DFT results

r²SCAN gives AgNbSe3 [Cmcm] a density of states within about 0.2 eV of the Fermi energy of 0.070 states/eV per atom.

r²SCAN predicts that TaNb2Co2Mo [Cmmm] has a mean atomic volume of 14.9 Å³/atom.

PET-OMAD-S (machine-learned potential) gives V2NbRu [P4/mmm] a maximum phonon frequency at Γ (simulation cell) of 297.7 cm^-1.

HSE12s gives Ag2CdSnS4 [Pm] (+3% uniaxial strain along [100]) a theoretical minimum direct band gap of 0.551 eV.

HSE gives Cs4SnPb3Sb4 [P3m1] a maximum phonon frequency at Γ (simulation cell) of 153.1 cm^-1 and a mixing energy relative to CsSnSb and CsPbSb in the P3m1 structure of 0.763 meV/atom.

GGA-PBEsol predicts that cadmium germanium diarsenide (CdGeAs2) [P-4m2] has an E_form of 0.01 eV/atom. When CdGeAs2 (I-42d) is measured, the formation enthalpy is -64.8 kJ/mol.

SevenNet-0 (machine-learned potential) predicts that Ta4Nb7Mo [I4/mmm] has a Hill shear modulus of 12.02 GPa, a Hill Young's modulus E_H of 35.33 GPa, a maximum phonon frequency at Γ (simulation cell) of 164.9 cm^-1, a mixing energy relative to TaMo2 and TaNb2 in the P4/mmm structure of -28.46 meV/atom, a Hill-averaged Poisson ratio of 0.470 and a polycrystalline longitudinal elastic wave velocity v_l of 4.317 km s⁻¹.

PET-MAD-S 1.6 (machine-learned potential) predicts that BaCaS2 [R-3m] (+1.6% (0001) biaxial strain) (remark: without LO-TO splitting) has a highest optical phonon frequency at Γ of 245 cm^-1.

HSE predicts that NaLi2AlF6 [R-3] has a theoretical band-gap energy of 9.92 eV.

GGA-PBEsol gives In4GaP5 [I-4] a mean atomic volume of 24.2 Å³/atom.

MS-B86bl gives Hf3Si [Pm-3m] a mean atomic volume of 19.0 Å³/atom.

HSE gives PtAl4 [R-3m] (on the lattice of NiAl4) (remark: without LO-TO splitting) a highest optical phonon frequency at Γ of 426 cm^-1.

optB86b-vdW gives MgAt2 [P4_2/nmc] an E_form of -0.98 eV/atom.

GGA-PBEsol predicts that LiNbIrGa [F-43m] has a hole conductivity effective mass (directional harmonic mean) of 0.241 mₑ, a Hill shear modulus of 88.56 GPa, a Hill Young's modulus E_H of 229.3 GPa, an elastic tensor component C11 of 251.4 GPa and an elastic tensor component C12 of 153.1 GPa.

optB88-vdW+U predicts that rhombohedral indium zinc sulfide [R3m] ((0001) biaxial strain, ε_∥ = +1.5%, ε_⊥ = 0) has an E(ε) − E(0) of 4.098 meV/atom and a mean biaxial stress (tension positive) of 1.963 GPa.

MS-PBEl gives tetragonal SiS2 [I-42d] a mean atomic volume of 23.5 Å³/atom. As measured, it has a volume of 21.34 Å³/atom (diffraction).

LDA gives ZnH2CdO2Cl2 [P3m1] a θ_D from elastic constants of 270.3 K.

r²SCAN gives Ta2O5 [Pmmn] (-2% biaxial strain in the (001) plane) a unit-cell edge length a of 3.760 Å, a lattice parameter b of 12.74 Å, a c of 3.930 Å, a mass density of 7.793 g/cm3, a mean NN distance of 1.865 Å and a minimum first-shell distance around O of 1.817 Å. As measured, unstrained Ta2O5 (phase not stated) has a density of 8.24 g/cm³.

GGA-PBEsol predicts that nickel thiogallate (NiGa2S4) [I-4] has an E_form of -0.53 eV/atom.

LAK predicts that Ti3Cr2 [R-3m] has an E_form of 0.24 eV/atom.

r²SCAN+rVV10 gives HfMo3SSe5Te2 [Pm] an average bond length from Mo to its 6 closest atoms of 2.589 Å and an average bond length from Hf to its 6 closest atoms of 2.640 Å.

PET-OMat-S (machine-learned potential) predicts that AuCu2AsTe4 [I-42m] has a mean atomic volume of 28.5 Å³/atom.

GGA-PBEsol predicts that Sr2CaSe3 [P-3m1] has a theoretical band-gap energy of 1.96 eV.

r²SCAN gives Si [Ia-3] (remark: metallic, and in good metals electrons carry most of the heat; the lattice part leaves out scattering by electrons, so may be too high) a wavenumber of the lowest-lying optical phonon at the Brillouin zone centre (negative if imaginary) of 174.4 cm^-1, a mean κ_lat (T = 300 K) of 35.85 W m-1 K-1 and a lattice thermal conductivity (κ_xx + κ_yy + κ_zz)/3 at 300 K with one isotope per element of 37.04 W m-1 K-1. Measurements on it find a thermal conductivity of 20 W/(m K) (polycrystal, 300 K, measured total).